Ca4TiN4 (space group P-1) by HSE06 -> calculated minimum direct energy gap 2.621 eV
K4Ag3AuZr2S8 (space group C2), +1.6% uniaxial strain along [001] by PBE0-1/3 -> calculated minimum direct energy gap 3.870 eV
low cristobalite (SiO2) by GW (G0W0@HSE06) -> calculated minimum direct energy gap 9.266 eV [experiment: SiO2 (P42/mnm): optical gap = 8.75 eV (single crystal, 290 K, optical absorption threshold)]
Ga4TeS3 (space group Pm), sheared by +3.38% between the [100] and [010] axes by LDA -> calculated minimum direct energy gap 0.943 eV
C22H12S2 (space group P2_1), sheared by +3% between the [010] and [100] axes by SCC-DFTB+LJ (tight binding) (remark: doubtful: the cells may differ in a second way, such as a distortion that only some of them made, so their differences needn't come from the stated change) -> calculated minimum direct energy gap 1.767 eV
icosahedral boron arsenide (B6As), sheared by +2.25% between the [0001] and [11-20] axes by HSE06@PBE -> calculated minimum direct energy gap 3.466 eV [experiment: B6As (R-3m): smallest direct gap = 3.46 eV (film, room-temperature spectroscopic ellipsometry)]
C6H2B2Cl2O4 (space group P-1) by HSE06+D3 -> calculated minimum direct energy gap 4.691 eV
Ge3SbO4F3 (space group P1) by evGW@r2SCAN -> calculated minimum direct energy gap 5.446 eV